DFT results

* NaMnP (P4/nmm, No. 129): LDA density of states within about 0.2 eV of the Fermi level 0.614 states/eV per atom, spin polarisation near the Fermi level -24.94 %, largest spin moment on one atom 1.752 μB [expt.: ordered moment = 3.63 μB (for Mn, at 15 K, by neutron diffraction)]